DFT results

According to r²SCAN, zeta′-SnAu5 has an atomic volume of 18.4 Å³ per atom. Measurements on it find a volume of 17.88 Å³/atom (diffraction).
According to GGA-PBEsol, Ni6PtFe [#123] (uniaxial strain ε = +1% along [100]) has an atomic volume of 11.2 Å³ per atom.
At the SevenNet-0 (machine-learned potential) level, La2CuVS6 [Fm-3m] shows an atomic volume of 19.6 Å³ per atom.
According to GGA-PBE, Co2RuSi6 [#71] has an atomic volume of 13.6 Å³ per atom.
According to LDA, LiNa5Se6 [#189] (pressure: 1.5 GPa) has an atomic volume of 22.3 Å³ per atom.
According to GFN1-xTB (tight binding), Si3Ge7 [#160] has an atomic volume of 23.6 Å³ per atom.
At the GGA-PBE level, AlGaAs2 [#156] (pressure: 2 GPa) shows an atomic volume of 23.0 Å³ per atom.
At the GGA-PBEsol level, h-FeYO3 [#194] (AFM, alternating (0001) planes) shows an atomic volume of 12.2 Å³ per atom. In the lab, FeYO3 (Pnma) shows a volume of 11.19 Å³/atom (diffraction).